First-principles data

[r²SCAN] ScYO2 [No. 166] (remark: without LO-TO splitting): highest phonon wavenumber at q = 0 (without LO–TO splitting) = 614 1/cm
[PBEsol] ZrZn2Sb [No. 119]: orientationally averaged ρλ figure of merit = 17.07 10⁻¹⁶ Ω m², ρ_0λ within the basal plane = 15.10 10⁻¹⁶ Ω m², product of resistivity and electron mean free path along the c direction = 23.12 10⁻¹⁶ Ω m², ν_H = 0.238, longitudinal sound velocity v_l (polycrystalline) = 4.940 km/s, polycrystalline transverse sound velocity = 2.895 km/s
[PET-OMAD-S (machine-learned potential)] Y2PdSi [No. 38]: Hill-averaged shear modulus G_H = 37.95 GPa, aggregate Young's modulus Y (VRH) = 98.92 GPa, ν_H = 0.303, longitudinal sound velocity v_l (polycrystalline) = 4.759 km/s, polycrystalline transverse sound velocity = 2.528 km/s, elastic-constant Debye temperature T_D = 300.9 K
[PBEsol] HfIrCuIn [No. 216] (remark: without LO-TO splitting): highest phonon wavenumber at q = 0 (without LO–TO splitting) = 164 1/cm
[MACE-MPA-0 (machine-learned potential)] Be2CdSe3 [No. 9]: Hill-averaged shear modulus G_H = 30.41 GPa, aggregate Young's modulus Y (VRH) = 78.56 GPa, maximum zone-centre phonon frequency ω_max of the modelled cell = 490.1 1/cm, ν_H = 0.292, longitudinal sound velocity v_l (polycrystalline) = 4.625 km/s, polycrystalline transverse sound velocity = 2.507 km/s
[MACE-MPA-0 (machine-learned potential)] CsCl-type RhMn: V/N = 14 A^3/atom; vs measured: volume = 14.20 Å³/atom (diffraction)
[HSE06] ZnC4H4Se3S [No. 1] (remark: doubtful: it includes the strain energy of another functional's geometry): alloy formation enthalpy from the C2 parent compounds ZnC4H4S4 and ZnC4H4Se4 = 1.44 meV per atom
[LDA] Ba2SrPbTe4 [No. 10]: calculated minimum direct band gap = 1.817 eV
[PET-OMat-S+D3(BJ) (machine-learned potential)] rutile SnO2, -1.2% (100) biaxial strain: V/N = 12 A^3/atom; vs measured: unstrained SnO2 (P42/mnm): volume = 11.91 Å³/atom (diffraction)
[PET-OMat-S (machine-learned potential)] CaRhP [P-6m2] (remark: without LO-TO splitting): highest phonon wavenumber at q = 0 (without LO–TO splitting) = 363 1/cm
[r²SCAN] AgHg2InSe2S2 [No. 8]: E_form = -0.4 eV/atom
[PET-OMat-S (machine-learned potential)] In3BSbAs3 [R3m] (remark: without LO-TO splitting): highest phonon wavenumber at q = 0 (without LO–TO splitting) = 566 1/cm
[PBEsol+DMFT] VPd3 [No. 69]: largest lasting magnetic moment of any d shell in the paramagnetic regime = 1.081 Bohr magnetons, highest instantaneous on-site magnetic moment of the d electrons = 2.212 Bohr magnetons, quasiparticle mass enhancement factor m*/m_b = 1.842
[PBE0] Be6ZnS2Se5 [R3m]: calculated energy gap = 3.3 eV
[PBEsol] Mo6B2Ge [P312]: near-Fermi-level density of states (DOS, window half-width ≈ 0.4 eV) = 0.601 states/eV per atom, Hill-averaged shear modulus G_H = 68.78 GPa, aggregate Young's modulus Y (VRH) = 182.9 GPa, maximum zone-centre phonon frequency ω_max of the modelled cell = 665.9 1/cm, alloy formation enthalpy from the P-31m parent compounds Mo2Ge and Mo2B = 177.2 meV per atom, ν_H = 0.330
[HSE06] NbMoN [No. 129], -1% (001) biaxial strain: V/N = 12 A^3/atom
[MACE-MPA-0 (machine-learned potential)] HgCd3S2Se2 [Pmm2]: V/N = 28 A^3/atom
[MS0] TaW3Mo4 [No. 47]: E_form = -0.1 eV/atom
[PBEsol] CaRhO6I [P312] (remark: doubtful): direction-averaged hole mass m_h (harmonic mean) = 2.263 m_e
[PBEsol] CaScSb [P4/nmm]: V/N = 26 A^3/atom
[EAM (force field)] TiCu5 [Cmmm] (remark: doubtful: it relaxed to a cell whose proportions differ from the given one's by over 8%): Hill-averaged shear modulus G_H = 24.45 GPa, aggregate Young's modulus Y (VRH) = 64.94 GPa, ν_H = 0.328, longitudinal sound velocity v_l (polycrystalline) = 3.512 km/s, polycrystalline transverse sound velocity = 1.777 km/s, elastic-constant Debye temperature T_D = 251.8 K
[vdW-DF2] K2MgPbTe4 [No. 121]: E_form = -0.8 eV/atom
[vdW-DF3-opt2] B4PAsSb2 [No. 38], ε_biax = +1.5% in the (010) plane, all other strains zero: strain energy E_s = 6.516 meV per atom, mean in-plane normal stress in the tension-positive convention = 4.454 GPa
[r²SCAN] ordered Zn0.5Cd0.5Se0.25S0.75 [No. 1]: E_form = -0.8 eV/atom